{"formula": "B2 Mg1 Te4", "sg": "I4/m", "xc": "LMBJ", "hole effective mass m_h* harmonically averaged over directions [m0]": 0.467}
{"formula": "C16H2Br2F10N4", "sg": "P-1", "xc": "HSE06+D3", "V/N [Å³ per atom]": 13, "observed": "volume 12.45 Å³/atom (100 K, diffraction)"}
{"formula": "Bi1 Fe1 O3", "sg": "P4mm", "case": "uniaxially strained by +2.4% along [110]", "xc": "HSE06 hybrid DFT", "calculated bandgap [eV]": 2.8}
{"formula": "wurtzite-kesterite Ag2ZnSiS4", "case": "uniaxially strained by +1.5% along [001], zero transverse strain", "xc": "MACE-MPA-0 (machine-learned potential)", "energy relative to the unstrained structure [meV atom⁻¹]": 1.233, "tension-positive uniaxial stress [GPa]": 1.221}